SevenNet-0+D3(BJ) (machine-learned potential) run on Sr2BiNbO6 [I4/m] finished: atomic volume = 14.9 Å^3/atom
r²SCAN run on hexagonal niobium disilicide (0001) surface, 8.8 Å film finished: WF = 3.99 eV; vs experimental value: NbSi2 (P6222): work function = 4.19 eV (298 K)
GGA-PBEsol run on anti-CdI2-type CTa2 finished: electronic DOS in a window of about ±0.4 eV centered on the Fermi energy = 0.289 states/eV per atom
GGA-PBE run on FeB-type hafnium monosilicide (010) surface, 5.7 Å film finished: mean nearest-neighbour distance = 2.545 Å, film thickness (nucleus to nucleus) = 4.018 Å, shortest nearest-neighbor distance = 2.433 Å
PET-MAD-S 1.6 (machine-learned potential) run on WMoSe3Te [P3m1], neutral W on the Te site, 24-atom cell, from the pure elements (remark: doubtful: it includes the strain energy of another functional's geometry) finished: defect formation enthalpy ΔHf = 3.97 eV
BLYP run on MgZnGe2O6 [Pmc21], neutral Mg on the Zn site, 40-atom cell, from the pure elements (remark: doubtful: it includes the strain energy of another functional's geometry) finished: defect formation enthalpy ΔHf = -3.15 eV
GGA-PBEsol run on NaBi, (110) film, about 14 Å thick ({100} on the underlying cubic axes), with K for the outermost Na finished: mean nearest-neighbour distance = 3.263 Å, thickness d from the bottommost to the topmost atom = 13.45 Å, distance from a substituted site to the nearest host atom in the film = 3.539 Å
PET-OMAD-S (machine-learned potential) run on LuAuSn [F-43m] finished: atomic volume = 23.6 Å^3/atom; vs experimental value: volume = 23.58 Å³/atom (diffraction)
LDA run on Cd3MnTe4 [Pmm2], Sb dopant on a Te site (next to 3 Cd and 1 Mn), 1 in 16 finished: computed largest Eg near the Fermi energy = 0.500 eV, computed ε(lowest unoccupied) − ε(highest occupied) = 0.000 eV
GGA-PBEsol run on Zn6P3ICl2, sheet (remark: doubtful) finished: conduction band minimum below the vacuum level = 3.53 eV
LDA run on MoCu2Rh [P-6m2], Mn dopant on a Mo site, 25% Mn finished: electronic DOS in a window of about ±0.4 eV centered on the Fermi energy = 0.870 states/eV per atom
MS2 run on aluminium arsenide (110) surface, 10.0 Å film finished: ionization energy = 5.63 eV; vs experimental value: AlAs (F-43m): ionisation energy = 6 eV
GGA-PBEsol run on ScAlO3 [R3c], (11-20) surface, 7.7 Å film finished: conduction band minimum below the vacuum level = 2.91 eV
GGA-PBEsol run on CGeSi6 [P3m1], (11-20) surface, 9.2 Å film finished: conduction band minimum below the vacuum level = 4.46 eV
PBE+D3(BJ) run on Mo4S3Se3Te2 [Pm], neutral missing Mo atom (site 1 of 4), 24-atom cell finished: mean radial displacement of the defect's first coordination shell (positive outward) = 0.041 Å, largest displacement of a host atom = 0.487 Å
GFN1-xTB (tight binding) run on NbWS3Se [P3m1], neutral W on the Se site, 24-atom cell (remark: doubtful: it relaxed to a cell whose proportions differ from the given one's by over 8%) finished: electronic DOS in a window of about ±0.4 eV centered on the Fermi energy = 0.522 states/eV per atom
MACE-MPA-0+D3(BJ) (machine-learned potential) run on Al3PAs2 [I-4m2], Sn dopant on an Al site (next to 4 As), 1 in 15 finished: substitution energy = 0.71 eV
HSE06@PBE run on MgZnTe2 (11-20) surface [R3m], 8.8 Å film finished: computed direct band gap = 2.905 eV
GGA-PBEsol run on Ca3Au3PSb2 [P-6] finished: atomic volume = 21.9 Å^3/atom
PET-OMAD-S (machine-learned potential) run on Ta3MoSe8 [P1], neutral missing Ta atom (site 3 of 3), 24-atom cell, from the pure elements (remark: doubtful: it includes the strain energy of another functional's geometry) finished: defect formation enthalpy ΔHf = 4.38 eV
PBEsol+D3(BJ) run on NaLiAsPN4 [I-4], S dopant on a N site, 1 in 16 finished: computed largest Eg near the Fermi energy = 1.566 eV, computed ε(lowest unoccupied) − ε(highest occupied) = 0.000 eV
GGA-PBEsol run on wurtzite gallium(III) antimonide (11-20) surface [P63mc], 6.5 Å film finished: mean nearest-neighbour distance = 2.634 Å, film thickness (nucleus to nucleus) = 4.792 Å, shortest nearest-neighbor distance = 2.617 Å
LDA run on Mg2TiO4 [P4122] finished: a-axis length = 5.920 Å, cell parameter along the c axis = 8.303 Å; vs experimental value: a = 5.975, c = 8.414 Å (powder diffraction)
GGA-PBEsol run on VReSi4 (100) surface [C2/m], 11.6 Å film finished: electronic DOS in a window of about ±0.2 eV centered on the Fermi energy = 0.566 states/eV per atom
GGA-PBEsol run on half-Heusler lithium zinc phosphide, neutral missing Li atom, 24-atom cell finished: mean radial displacement of the defect's first coordination shell (positive outward) = -0.021 Å, largest displacement of a host atom = 0.059 Å
GW (G0W0 from PBE) run on YScIn2N4 [Pmm2] finished: computed energy gap = 2.22 eV
GGA-PBEsol run on MoAg [P21/m], (010) surface, 8.2 Å film finished: surface energy = 2.03 J m⁻²
GGA-PBEsol run on SnSi2Ge [P3m1] finished: ω_max(Γ) of the simulation cell = 379.9 cm-1, alloy formation enthalpy from the P3m1 parent compounds SnSi3 and SnGe3 = 19.36 meV/atom
GGA-PBE run on Ga4AlPSb4 [Cm], neutral F interstitial, 30-atom cell, from the pure elements (remark: doubtful) finished: defect formation enthalpy ΔHf = -2.92 eV
WC run on CdSiN2 (11-20) surface [R3m], 9.5 Å film (remark: doubtful: it includes the strain energy of another functional's geometry) finished: surface energy = 0.53 J m⁻²
r2SCAN+D3(BJ) run on NaBiSe2 [R3m], (11-20) surface, 9.8 Å film finished: ionization energy = 5.40 eV
LDA run on C54 titanium disilicide (010) surface [Fddd], 8.2 Å film finished: electronic DOS in a window of about ±0.2 eV centered on the Fermi energy = 0.545 states/eV per atom